Simulation summary

[HSE06 hybrid DFT] MgZnHf₄In₆ (C2/m): average volume per atom = 21 Å3/atom
[PET-OMAD-S (machine-learned potential)] AlB₄N₅ (R3m), at p = 10 GPa: average volume per atom = 7 Å3/atom
[DFT-LDA] BaGeTe₂ (R3̄m): average volume per atom = 33 Å3/atom
[r2SCAN meta-GGA] BaLa2O4 (Fd-3m): average volume per atom = 21 Å3/atom
[DFT-LDA] Pb₂CdSe₂Te (Cm): average volume per atom = 27 Å3/atom
[HSE06 hybrid DFT] rutile-type tantalum dioxide: average volume per atom = 12 Å3/atom; vs experiment: TaO2 (I41/a): volume 11.31 Å³/atom (diffraction)
[LAK] Cd₄SeO₃ (P4̄3m): average volume per atom = 20 Å3/atom
[BEEF-vdW] ZnHg₃S₄ (Amm2): average volume per atom = 27 Å3/atom
[DFT-LDA] barium monoxide (BaO) (P6₃/mmc): average volume per atom = 24 Å3/atom
[PET-OMAD-S (machine-learned potential)] ScGa₄AlSb₆ (P3m1): average volume per atom = 30 Å3/atom
[r2SCAN meta-GGA] Rb₂AgAuSe₂ (P6̄m2): average volume per atom = 30 Å3/atom
[EAM (force field)] PdAg (P6̄m2): average volume per atom = 16 Å3/atom